Calculated properties

IrUGe (space group Pnma) / DFT (r2SCAN) / volume per atom: 19.0 Å3/atom
Zn14Pd3La2 (space group R-3m) / DFT (r2SCAN) / volume per atom: 16.5 Å3/atom
NiCo3 (space group Pmmn) / DFT (r2SCAN) / volume per atom: 10.6 Å3/atom
B3CN3 (space group R3m) / DFT (r2SCAN) / volume per atom: 5.9 Å3/atom
TlNa3Rb2O4 (space group Ibam) / DFT (r2SCAN) / volume per atom: 19.1 Å3/atom
CoSi3BP4 (space group P1) / DFT (PBE) / volume per atom: 14.8 Å3/atom
Zr4I5Br3 (space group Pm) / HSEsol / volume per atom: 30.3 Å3/atom
β-Cu3Ti / DFT (r2SCAN) / volume per atom: 12.6 Å3/atom
IrTaSi (space group F-43m) / DFT (r2SCAN) / volume per atom: 17.3 Å3/atom; vs experimental value: IrTaSi (Pnma): volume = 14.64 Å³/atom (diffraction)
CdAs2Te4 (space group R-3m) / DFT (r2SCAN) / volume per atom: 29.2 Å3/atom
NaK3O2 (space group Ibam) / hybrid DFT (HSE06) / volume per atom: 19.8 Å3/atom
AlCoY2O6 (space group P2_1/c) / DFT (PBE) / volume per atom: 10.5 Å3/atom
Ti2CsICl4 (space group Cmmm) / r2SCAN+U+rVV10 / volume per atom: 30.0 Å3/atom
Ga8Cu9Sr2 (space group R-3m) / DFT (r2SCAN) / volume per atom: 15.4 Å3/atom
Mg7V2O9 (space group P-31m) / DFT (PBE) / volume per atom: 9.7 Å3/atom
double perovskite MoCoBa2O6 / DFT (PBE) / volume per atom: 13.3 Å3/atom; vs experimental value: volume = 13.22 Å³/atom (diffraction)
Be2SeS (space group I-42d) / r2SCAN+rVV10 / volume per atom: 15.6 Å3/atom
ZnKSeF (space group P4/nmm) / r2SCAN+rVV10 / volume per atom: 20.8 Å3/atom
Ir2Y3Er4Po2 (space group Imm2) / DFT (r2SCAN) / volume per atom: 27.2 Å3/atom
Mn2Ba8As2O7 (space group R-3m) / DFT (r2SCAN) / volume per atom: 22.1 Å3/atom
FeMn2K2S4 (space group Ccce) / DFT (PBE) / volume per atom: 22.1 Å3/atom
WAsOF7 (space group P1) / r2SCAN+D4 / volume per atom: 14.8 Å3/atom
CsPb2F6 (space group Fm-3m) / DFT (r2SCAN) / volume per atom: 22.3 Å3/atom
cobalt orthoborate (space group R3c) / r2SCAN+U / volume per atom: 10.7 Å3/atom; vs experimental value: Co3(BO3)2 (Pnnm): volume = 9.49 Å³/atom (diffraction)